Ti₂YLiO₆ (R3, no. 146) / r2SCAN meta-GGA / volume 10.9 Å³/atom
Rb2NbO3F (I4mm) / vdW-DF2 / volume 17.6 Å³/atom
SnCoLa₅ (P4/mmm, no. 123), ε_biax = -2.4% in the (001) plane / MACE-MPA-0 (machine-learned potential) / volume 28.8 Å³/atom
rhombohedral erbium oxyfluoride, ε_biax = -1% in the (0001) plane / PET-OMat-S (machine-learned potential) / volume 12.8 Å³/atom
AlB2-type yttrium diboride (P6/mmm, no. 191) / HSE06 hybrid DFT / volume 12.0 Å³/atom; vs measured: volume 11.98 Å³/atom (diffraction)
PdZn2Al (P63/mmc) / GGA-PBEsol / volume 15.1 Å³/atom
Cu₄Pt₅Ni (P4/mmm, no. 123) / GGA-PBEsol / volume 13.2 Å³/atom
K2NiF4-type calcium orthogermanate, ε_biax = +1.5% in the (001) plane / revTPSS / volume 12.1 Å³/atom; vs measured: unstrained Ca2GeO4 (Pnma): volume 14.46 Å³/atom (295 K, diffraction)
Zr2MnIr2CuAl2 (P-4m2) / HSE06 hybrid DFT / volume 15.2 Å³/atom
Zn₄Pt₅Co (P4/mmm, no. 123) / rVV10 / volume 14.7 Å³/atom
W₃Ta₂Ge (Cmmm, no. 65) / r2SCAN meta-GGA / volume 16.3 Å³/atom
SiHBr₃ (P6₃, no. 173), 8 GPa / DFT-LDA / volume 19.5 Å³/atom
C9H8BrNO (P-1), at 6 GPa / r²SCAN+D3(BJ) / volume 8.1 Å³/atom; vs measured: C9H8BrNO (P-1) at ambient pressure: volume 10.67 Å³/atom (298 K, diffraction)
Ni₆Sc₂B (Fm3̄m, no. 225), +0.8% axial strain in the [110] direction / HSE12s / volume 11.7 Å³/atom
BaGe₅ (P6/mmm, no. 191) / r2SCAN meta-GGA / volume 22.9 Å³/atom; vs measured: BaGe5 (Imma): volume 23.24 Å³/atom (293 K, diffraction)
NbTi₂S₃Te₃ (P3m1, no. 156) / r²SCAN+D3(BJ) / volume 22.7 Å³/atom
AlAg₂ (Pmmn, no. 59), ε_biax = -1% in the (001) plane / DFT-LDA / volume 15.5 Å³/atom
Ni₂Co₃CuTa₂ (Cmmm, no. 65) / r2SCAN meta-GGA / volume 12.0 Å³/atom
NiPd₅ (C2/m, no. 12) / PET-OMat-S (machine-learned potential) / volume 14.7 Å³/atom
Ni₂Co₇ (P3̄1m, no. 162) / HSE06 hybrid DFT / volume 11.6 Å³/atom
orthorhombic lanthanum lutetium oxide / r2SCAN meta-GGA / volume 14.7 Å³/atom
Bi₂LaLi₂Ag (P3̄m1, no. 164) / MACE-MPA-0 (machine-learned potential) / volume 24.5 Å³/atom
GaInTe₃ (P6₁, no. 169) / PET-MAD-S 1.6 (machine-learned potential) / volume 33.8 Å³/atom
SrTa₂O₆ (strontium metatantalate) (P4/mmm, no. 123), ε_biax = +1% in the (001) plane / GGA-PBEsol / volume 13.9 Å³/atom; vs measured: unstrained SrTa2O6 (Pnma): volume 13.12 Å³/atom (diffraction)
PdNi2InSb (P3m1), +2% biaxial strain in the (0001) plane / GGA-PBEsol / volume 16.5 Å³/atom
rocksalt gallium nitride (Fm3̄m, no. 225) / OFR2 / volume 9.4 Å³/atom; vs measured: GaN (P63mc): volume 11.52 Å³/atom (diffraction)
PtF₄ (platinum tetrafluoride) (I4₁md, no. 109), -0.75% axial strain in the [110] direction / PET-OMAD-S (machine-learned potential) / volume 12.9 Å³/atom; vs measured: unstrained PtF4 (Fdd2): volume 12.71 Å³/atom (293 K, diffraction)
In₂CF₂ (P3̄m1, no. 164) / r2SCAN meta-GGA / volume 13.1 Å³/atom
Hf2Ni2Au (P4/mbm) / SG4 / volume 15.5 Å³/atom
Sn₃PdSr (I4mm, no. 107) / r2SCAN meta-GGA / volume 26.3 Å³/atom; vs measured: volume 25.77 Å³/atom (diffraction)
Ta4SnC2As (P-6m2), +1.6% biaxial strain in the (0001) plane / CHGNet 0.3.0 (machine-learned potential) / volume 15.3 Å³/atom
Si₆CSn₄Ge (P1, no. 1) / GGA-PBEsol / volume 22.2 Å³/atom